Calculated properties

With HSEsol, we obtain for Cd6Se5Te (R3, no. 146) a calculated Eg (direct) of 1.492 eV.
With r²SCAN+D3(BJ)-ATM, we obtain for Ga2S2Se (P-3m1) an electronic DOS in a window of about ±0.2 eV centered on the Fermi energy of 0.142 states/eV per atom.
Calculations on CuMgS2 (C2/m, no. 12) with PET-OMAD-S (machine-learned potential) yield a heat of formation of -0.75 eV per atom.
Calculations on Cs3Bi2 (C2/c, no. 15) (-0.5% uniaxial deformation along [100]) with PBEsol yield a V/N of 49.5 Å³/atom. As measured, unstrained Cs3Bi2 (C2/c) has a volume of 50.91 Å³/atom (293 K, diffraction).
With PBE+D3(BJ), we obtain for Ba2AgSb (Fm-3m, no. 225) ((110) biaxial strain, ε = -1%) a lowest zone-center optical phonon frequency (negative if imaginary) of 59.98 cm⁻¹.
With LDA, we obtain for a sheet of CrTe2 (-0.8% uniaxial strain along a shortest lattice vector) an electronic DOS in a window of about ±0.2 eV centered on the Fermi energy of 0.628 states/eV per atom, a spin polarization near EF of 71.58 %, a largest atomic spin magnetic moment of 2.946 μ_B, an energy relative to the unstrained structure of 0.353 meV/atom and an in-plane uniaxial stress (+ tensile, − compressive) of -0.345 N/m.
Calculations on LaHfNO2 (Pmma, no. 51) with HSE06@PBE yield a calculated Eg (direct) of 2.499 eV. Experimentally, LaHfNO2 (Pnma) has a band gap of 3.35 eV.
With PBE, we obtain for ZrN (Fm-3m) (on the lattice of TiN) an electronic DOS in a window of about ±0.2 eV centered on the Fermi energy of 0.263 states/eV per atom, an average Fermi velocity of 12.06 10⁵ m/s, a polycrystalline shear modulus in the Voigt-Reuss-Hill approximation of 244.6 GPa, a modulus of elasticity (Hill average) of 648.3 GPa, a stiffness matrix element C11 of 1379 GPa and a stiffness matrix element C12 of 236.3 GPa. As measured, unstrained ZrN (cubic rocksalt, Fm-3m) has a shear modulus of 157 GPa. As measured, unstrained ZrN (fcc, Fm-3m) has a Young's modulus of 510 GPa.
With RPBE, we obtain for Ta2W3 (Fmmm, no. 69) (-2% uniaxial deformation along [100]) an electronic DOS in a window of about ±0.2 eV centered on the Fermi energy of 0.528 states/eV per atom.
With r²SCAN, we obtain for Ba3SrMo4O16 (P1, no. 1) ((010) biaxial strain, ε = +1.5%) an energy relative to the unstrained structure of 2.531 meV/atom and an average of the two in-plane principal stresses (tension taken as positive) of 1.625 GPa.
With PBEsol, we obtain for rock-salt YSe (Fm-3m) (-1% biaxial strain in the (001) plane) a crystallographic density Dx of 6.181 g/cc, a mean distance to the closest neighbouring atom of 2.814 Å, a minimum distance from Y to its nearest neighbors of 2.814 Å, a d_max from Y to its first coordination shell of 2.848 Å and a relative change in the (001) interplanar spacing of 0.220 %.
Calculations on Sr2ZrPbO6 (P4/mmm, no. 123) with WC yield a calculated energy gap of 1.44 eV.
With rev-vdW-DF2, we obtain for HfTa2C2Si (P3m1) an electronic DOS in a window of about ±0.2 eV centered on the Fermi energy of 0.403 states/eV per atom.
Calculations on Cd3SSeTe (P3m1) with r²SCAN yield a stiffness matrix element C33 of 81.37 GPa, a stiffness matrix element C44 of 12.85 GPa, a Poisson's ratio (Voigt–Reuss–Hill average) of 0.360, a longitudinal acoustic velocity (polycrystalline average) of 3.606 km/s, a polycrystalline transverse sound velocity of 1.686 km/s and a θD^el of 182.9 K.
Calculations on PtAu3Bi2Sn2 (P3m1, no. 156) (under 2 GPa pressure) with PW91 yield an electronic DOS g(EF) of 0.430 states/eV per atom.
Calculations on SrAl2HfO6 (Imm2) with PBE yield a lattice parameter a of 5.377 Å, a b-axis lattice constant of 7.509 Å, a length of lattice vector c of 5.250 Å, a crystallographic density Dx of 6.519 g/cc, a mean distance to the closest neighbouring atom of 1.971 Å and a minimum distance from Sr to its nearest neighbors of 2.317 Å.